Simulation summary

G0W0@r²SCAN gives Tl3AsSe3 [R3m] (on the r2SCAN+rVV10 structure) a theoretical Eg (direct) of 1.34 eV. Measurements on it find a band gap of 1.3 eV.
r²SCANh predicts that MgO [Fm-3m] (on the r2SCAN structure) has a theoretical Eg (direct) of 6.55 eV. Measurements on it find a band gap of 7.8 eV (magnesia).
B3LYP gives alpha-MnMoO₄ [C2/m, #12] a theoretical Eg (direct) of 3.94 eV.
optB86b-vdW predicts that HgF [I4/mmm] has a theoretical Eg (direct) of 2.49 eV.
LC-ωPBE gives Ba₄Ga₄SnSe₁₂ [P-42₁c, #114] (r2SCAN+rVV10 optimized structure) a theoretical Eg (direct) of 7.10 eV. As measured, it has a band gap of 2.16 eV (tetragonal).
revTPSS gives Pb₄(BO₃)₂(SO₄) [P2₁/c, #14] a theoretical Eg (direct) of 3.23 eV. Experiment gives it a band gap of 4.03 eV (monoclinic).
G0W0@r²SCAN gives IrS₂ [Pnma, #62] (with r2SCAN cell and atomic positions) a theoretical Eg (direct) of 1.13 eV. Measurements on IrS2 (Pnma) find an optical gap of 0.9 eV (300 K, direct).
r²SCAN0 gives Ba₃Gd₂P₄S₁₆ [Pbcn, #60] (with r2SCAN cell and atomic positions) a theoretical Eg (direct) of 4.37 eV.
r²SCAN0 predicts that BaFeF₄ [Cmc2₁, #36] has a theoretical Eg (direct) of 5.03 eV.
rVV10 predicts that LiLuF₄ [I4₁/a, #88] has a theoretical Eg (direct) of 6.99 eV. In the lab, it shows a band gap of 10.4 eV (scheelite, single crystal).
LC-ωPBE predicts that chalcopyrite CuFeS₂ (with r2SCAN cell and atomic positions) has a theoretical Eg (direct) of 6.29 eV. Experimentally, CuFeS2 (I-42d) has a smallest direct gap of 0.76 eV (film, spectroscopic ellipsometry).
B3LYP gives monoclinic CaSi₂O₅ a theoretical Eg (direct) of 7.37 eV.
RPBE predicts that dimorphite (As4S3) [Pnma] (remark: it relaxed far from the starting structure) has a theoretical Eg (direct) of 2.74 eV.
G0W0@HSE06 gives BeAl2O4 [Pnma] (on the r2SCAN structure) a theoretical Eg (direct) of 10.34 eV. As measured, it has a band gap of 9.0 eV (single crystal, 300 K, estimate from VUV reflection and luminescence excitation spectra).
HSEsol gives Fe₂SiO₄ [Pnma, #62] a theoretical Eg (direct) of 2.96 eV.
HSE06 gives zinc-blende BeS [F-43m, #216] a theoretical Eg (direct) of 6.80 eV.
LAK gives spinel CdIn₂S₄ a theoretical Eg (direct) of 2.13 eV. Measurements on it find a smallest direct gap of 2.5 eV (300 K, reflectivity).
PBE0 predicts that zircon-type NdVO₄ (remark: 4f levels left out) has a theoretical Eg (direct) of 5.38 eV. Experimentally, NdVO4 (I41/amd) has an optical gap of 3.72 eV (zircon, single crystal, 298 K, UV-vis absorption).
DD-r²SCANH with spin-orbit coupling gives CaI2 [P-3m1] (on the r2SCAN+rVV10 structure) a theoretical Eg (direct) of 6.14 eV.
r²SCAN+D4 predicts that perovskite LaRhO₃ has a theoretical Eg (direct) of 0.86 eV. When it is measured, the band gap is 1.35 eV.
HSE06+D3 gives yellow-phase CsSnI₃ [Pnma, #62] a theoretical Eg (direct) of 2.71 eV.
QSGW predicts that LiGaO₂ [Pna2₁, #33] (with r2SCAN cell and atomic positions) has a theoretical Eg (direct) of 7.78 eV. As measured, it has an optical gap of 5.6 eV (at an unstated temperature, on a sample made by ion exchange).
r²SCAN+D4 predicts that Na₂ZnGe₂Se₆ [I4/mcm, #140] has a theoretical Eg (direct) of 1.79 eV.
mTASK predicts that B1 YN (with r2SCAN cell and atomic positions) has a theoretical Eg (direct) of 1.71 eV. As measured, it has a smallest direct gap of 1.45 eV (powder, optical absorption edge).